{"formula": "ramsdellite TiO2", "case": "pressurized to 20 GPa", "xc": "r²SCAN", "remark": "without LO-TO splitting", "highest phonon wavenumber at q = 0 (without LO–TO splitting) [cm⁻¹]": 858, "lab value": "TiO2 (rutile, P42/mnm) at ambient pressure: highest zone-centre phonon 826 cm⁻¹ (single crystal, B2g mode)"}
{"formula": "tetragonal YbNi2Si2", "sg": "I4/mmm", "case": "(100) biaxial strain, ε = -1.5%", "xc": "MACE-MPA-0 (machine-learned potential)", "remark": "without LO-TO splitting", "highest phonon wavenumber at q = 0 (without LO–TO splitting) [cm⁻¹]": 362}
{"formula": "orthorhombic KHg2InSe4", "sg": "I222", "xc": "r2SCAN+D3(BJ)-ATM", "remark": "without LO-TO splitting", "highest phonon wavenumber at q = 0 (without LO–TO splitting) [cm⁻¹]": 241}
{"formula": "cubic LaAg5", "sg": "F-43m", "xc": "GGA-PBEsol", "remark": "without LO-TO splitting", "highest phonon wavenumber at q = 0 (without LO–TO splitting) [cm⁻¹]": 242}
{"formula": "tetragonal Mo4CoP", "sg": "I422", "xc": "PET-OMat-S (machine-learned potential)", "remark": "without LO-TO splitting", "highest phonon wavenumber at q = 0 (without LO–TO splitting) [cm⁻¹]": 379}
{"formula": "chalcopyrite AuInTe2", "xc": "optB88-vdW", "remark": "without LO-TO splitting", "highest phonon wavenumber at q = 0 (without LO–TO splitting) [cm⁻¹]": 164}
{"formula": "Ti2NbCuAl4", "sg": "Pmmm", "xc": "GGA-PBEsol", "remark": "without LO-TO splitting", "highest phonon wavenumber at q = 0 (without LO–TO splitting) [cm⁻¹]": 356}
{"formula": "MgHf3O4", "sg": "Pm-3m", "xc": "MACE-MPA-0 (machine-learned potential)", "remark": "without LO-TO splitting", "highest phonon wavenumber at q = 0 (without LO–TO splitting) [cm⁻¹]": 418}
{"formula": "CsPbCO3F", "sg": "P-6m2", "xc": "GGA-PBEsol", "remark": "without LO-TO splitting", "highest phonon wavenumber at q = 0 (without LO–TO splitting) [cm⁻¹]": 1411, "lab value": "highest zone-centre phonon 1407 cm⁻¹ (vibrational spectroscopy)"}
{"formula": "tetragonal LiCu2BiS4", "sg": "I-42m", "xc": "GGA-PBEsol", "remark": "without LO-TO splitting", "highest phonon wavenumber at q = 0 (without LO–TO splitting) [cm⁻¹]": 420}
{"formula": "hexagonal HfZr2", "sg": "P6/mmm", "xc": "rev-vdW-DF2", "remark": "without LO-TO splitting", "highest phonon wavenumber at q = 0 (without LO–TO splitting) [cm⁻¹]": 164}
{"formula": "L10 NiPd", "xc": "r²SCAN", "remark": "without LO-TO splitting", "highest phonon wavenumber at q = 0 (without LO–TO splitting) [cm⁻¹]": 243}